Calculated properties

the Ni₃Al₂Si₃ (012) surface (Pmmn, #59) (no spin) was studied in r²SCAN, where its work function equals 4.65 eV.

Within GGA-PBEsol, Y₂NiCuC₂ (I4/mmm, #139) is found to have a bulk modulus of 136 GPa.

Interstitial hydrogen (Hᵢ) in AuAl (Pnma, #62) was studied in r²SCAN, where its change of the cell's net moment with one H atom added equals 0.00 μB.

the In₂SnS₄ (101) surface (Pnma, #62) was studied in r2SCAN+rVV10, where its surface energy equals 0.45 J/m².

Within HSE06+D3, Mo₂O₅(SO₄) (P1̄, #2) is found to have a net magnetic moment of 0.00 μB per atom.

The (01-12) surface of Ag3CrF6 (R-3c) was studied in r²SCAN (remark: on (01−12), next to Ag and F), where its barrier to splitting gaseous H2 in r2SCAN equals 0.2 eV, its barrier to splitting adsorbed H2 in r2SCAN equals 0.44 eV, its transition-state energy for splitting H2 in r2SCAN equals 0.20 eV and its energy of H2's fragments side by side in r2SCAN equals -0.06 eV.

As measured, Nd2O2S (P-3m1) has a band gap of 4.28 eV (optical band gap). Within GW (G₀W₀@r2SCAN), Nd2O2S (P-3m1) (remark: 4f levels left out) is found to have a calculated band gap of 4.64 eV.

Within r²SCAN, interstitial helium (Heᵢ) in KTi₅TaSi₁₀As₂ (Imm2, #44) is found to have a binding energy of one added He atom of -0.83 eV, a volume that one added He atom takes up of 5.5 Å³ and a change of the cell's net moment with one He atom added of 0.00 μB.